| Compound | Space group | System | measured | Theory | Remark | Result |
|---|---|---|---|---|---|---|
| zinc-blende GaP | F-43m | Si substituting for P, 1 in 16 | - | PBEsol | - | a-axis lattice constant 5.450 angstrom; average nearest-neighbor distance at the 4-coordinate dopant site 2.364 angstrom; ΔV/V (per-atom volumes) 0.454 % |
| (101) YB₂C₂ surface | P4/mbm | 8.8-Å-thick slab | bulk YB2C2 (P4/mbm): band gap 0 eV (a metal, no gap) | PBEsol | - | calculated band gap 0.00 eV |
| SnSi₂Ge₃ | P3m1 | - | - | r²SCAN | doubtful: the gap is so narrow that the bands may be crossed or inverted | calculated lowest direct bandgap 0.165 eV |
| (100) Pb₃S₂Se surface | Imm2 | 8.6-Å-thick slab | - | PET-OMAD-S (machine-learned potential) | doubtful | surface energy 0.33 J/m² |